First-principles data

MS-B86bl run on RuNi₃Si₈ (Pm3̄m) finished: density of states N(E) averaged over approximately EF ± 0.4 eV = 0.226 states/eV per atom
PET-OMat-S (machine-learned potential) run on Hg₃Zn₂Se₂Te₃ (R3m) finished: stiffness matrix element C44 = 14.24 GPa, ν_VRH = 0.321, isotropic aggregate VP = 2.993 km/s, shear sound speed (polycrystalline) = 1.535 km/s, θD from elastic constants = 162.1 K
vdW-DF-cx run on Tl2At3 (I41/amd) (remark: doubtful: the k-mesh, or the interpolation on it, may be too coarse) finished: density of states N(E) averaged over approximately EF ± 0.2 eV = 0.124 states/eV per atom
HISS run on CoCu₂ (P6̄2m) finished: calculated band gap = 0.00 eV
LDA run on Fe₃Ge (Pm3̄m) finished: V/N = 11.1 Å³ per atom; vs experiment: Fe3Ge (P63/mmc): volume 12.21 Å³/atom (diffraction)
r2SCAN run on rhombohedral LaGaO₃ (R3̄c), at a pressure of 10 GPa finished: V/N = 11.3 Å³ per atom; vs experiment: LaGaO3 (R-3c) at ambient pressure: volume 11.91 Å³/atom (diffraction)
r2SCAN run on Fr₂CsH₃ (I4/mmm) (remark: without LO-TO splitting) finished: top zone-centre optical mode = 582 1/cm
PBEsol run on Al₃GaSiO₈ (Cm) finished: shear sound speed (polycrystalline) = 5.000 km/s, θD from elastic constants = 772.7 K
PBEsol run on Y₂O₃ (Pbcn), at a pressure of 20 GPa finished: calculated smallest valence-to-conduction band gap at the same k-point = 4.396 eV; vs experiment: Y2O3 (Ia-3) at ambient pressure: band gap 5.6 eV (approximate)
HSEsol run on TmSc₂O₄I (P4/mmm) finished: net magnetic moment μ = 0.25 μB per atom
PET-OMAD-S (machine-learned potential) run on Al2PAs (Pmn21) finished: lowest Γ-point phonon frequency excluding acoustic modes (imaginary reported as negative) = 82.01 1/cm, directionally averaged lattice thermal conductivity κL at 300 K = 35.73 W/mK, orientation-averaged phonon thermal conductivity at 300 K for isotopically pure material = 35.73 W/mK
TASK run on YAgSn₂S₄ (P2/m), +2% [001] uniaxial strain, lateral dimensions fixed finished: calculated band gap = 1.42 eV